Computed values

Bi2S3 in P-421c
functional: DFT-r2SCAN
remark: without LO-TO splitting
highest Γ-point phonon frequency: 318 cm⁻¹

ceria (CeO₂) in Fm-3m, +1.5% biaxial strain in the (111) plane, other dimensions held
functional: optPBE-vdW
remark: without LO-TO splitting
highest Γ-point phonon frequency: 401 cm⁻¹
measured: unstrained CeO2 (cubic fluorite, Fm-3m): highest zone-centre phonon 464 cm⁻¹ (ceramic, 300 K, Raman scattering)

TlLiCl₂ in Cmcm, +3% biaxial strain in the (010) plane
functional: DFT-PBEsol
remark: without LO-TO splitting
highest Γ-point phonon frequency: 350 cm⁻¹

ZnCa₄ in I4/mmm, on the lattice of Sr4Zn
functional: DFT-HSE06
remark: without LO-TO splitting
highest Γ-point phonon frequency: 122 cm⁻¹

AlZn₃Mg₂ in R-3m
functional: DFT-r2SCAN
remark: without LO-TO splitting
highest Γ-point phonon frequency: 354 cm⁻¹

Al₂LiNaSe₄ in I-4
functional: PET-OMAD-S+D3(BJ) (machine-learned potential)
remark: doubtful: it relaxed to a cell whose proportions differ from the given one's by over 8%; without LO-TO splitting
highest Γ-point phonon frequency: 388 cm⁻¹

NiPdZn₂ in P4/mmm
functional: DFT-HSE06
remark: without LO-TO splitting
highest Γ-point phonon frequency: 237 cm⁻¹

Ga₃AlAg₆Ba₂ in P-6m2
functional: DFT-r2SCAN
remark: without LO-TO splitting
highest Γ-point phonon frequency: 236 cm⁻¹

InCuSr₂O₃Te in P4/nmm
functional: DFT-HSE06
remark: without LO-TO splitting
highest Γ-point phonon frequency: 626 cm⁻¹

HgPbBaO₂Br₂ in Cm
functional: DFT-r2SCAN
remark: without LO-TO splitting
highest Γ-point phonon frequency: 561 cm⁻¹

SrCuGe3 in I4mm
functional: DFT-HSE06
remark: without LO-TO splitting
highest Γ-point phonon frequency: 228 cm⁻¹

SiO₂ in P6₃22, +0.8% uniaxial strain along [0001]
functional: PET-OMAD-S (machine-learned potential)
remark: without LO-TO splitting
highest Γ-point phonon frequency: 1227 cm⁻¹
measured: unstrained SiO2 (rutile (stishovite), P42/mnm): highest zone-centre phonon 967 cm⁻¹ (Raman scattering)

cubic spinel In₂CdO₄, +2.4% biaxial strain in the (111) plane
functional: MACE-MPA-0 (machine-learned potential)
remark: without LO-TO splitting
highest Γ-point phonon frequency: 548 cm⁻¹

Rb2SeF4Br2 in I4/mmm
functional: DFT-PBEsol
remark: without LO-TO splitting
highest Γ-point phonon frequency: 483 cm⁻¹

NbCsO₃ in P4mm
functional: DFT-HSE06
remark: without LO-TO splitting
highest Γ-point phonon frequency: 887 cm⁻¹

ZnCu₂I₄ in I-42m, -1% uniaxial strain along [100]
functional: DFT-PBEsol
remark: without LO-TO splitting
highest Γ-point phonon frequency: 175 cm⁻¹